Calculated properties

With r²SCAN, we obtain for rhombohedral Ca1 F3 Tl1 (space group R3c) a formation energy of -3.27 eV per atom.
Calculations on triclinic Al4 Li4 Nb4 O25 Ti2 W1 (space group P1) with r²SCAN yield a magnetic moment of 0.00 μB per atom.
Calculations on rhombohedral O5 Sc2 Zn2 (space group R3m) with DD-RSH-CAM with spin-orbit coupling yield a theoretical band gap of 5.60 eV.
With HSE, we obtain for HfTiO4 (space group Pca21) a theoretical least direct gap of 4.39 eV and a theoretical band gap with spin-orbit coupling of 4.39 eV. When HfTiO4 (orthorhombic, Pbcn) is measured, the optical gap is 3.42 eV (film, annealed, indirect allowed transition, XPS Hf:Ti 0.38:0.62, optical absorption).
Calculations on trigonal O8 Re2 Zn1 (space group P-3m1) with HSE yield a mean hole mass within the layers in HSE06 of 3.66 mₑ.
With r²SCAN, we obtain for triclinic As5 Sn2 (space group P-1) a volume of 24.8 Å³ per atom.
With r²SCAN, we obtain for monoclinic B5 O26 P6 Pt1 V1 (space group P2) a volume of 11.4 Å³ per atom.
Calculations on tetragonal Fe1 Ga3 (space group P42/mnm) with r²SCAN yield a density of 7.08 g/cm³, an energy above competing phases of -18 meV/atom and a cohesive energy of 3.40 eV/atom.
Calculations on Th2Te5 (space group C2/m) with r²SCAN+D4 yield a shear modulus of 20 GPa and a Young's modulus of 50 GPa.
Calculations on the (100) surface plane of orthorhombic Be1 Ga2 O4 (space group Pnma) with r²SCAN yield a surface energy of 1.64 J/m².
With r²SCAN, we obtain for GaAl3O6 (space group Ia-3) a bulk modulus of 233 GPa.
With r²SCAN, we obtain for orthorhombic Mo1 Si1 Tc1 (space group Pnma) a formation energy of -0.24 eV per atom.
Calculations on triclinic Cl20 S24 Sn17 Te7 (space group P1) with r²SCAN+rVV10 yield a volume of 28.4 Å³ per atom.
With r²SCAN, we obtain for the (10-10) surface plane of trigonal Ba1 O9 Pb2 Rb2 U1 (space group P-3c1) a surface energy of 0.73 J/m².
Calculations on the (001) surface plane of α-CsSb (space group P212121) with r²SCAN yield a surface energy of 0.15 J/m².
With HSE06 with spin-orbit coupling, we obtain for orthorhombic Ge1 Se1 (space group Cmcm) a theoretical band gap of 0.78 eV. When Ge1 Se1 (Pnma) is measured, the band gap is 1.2 eV (optical).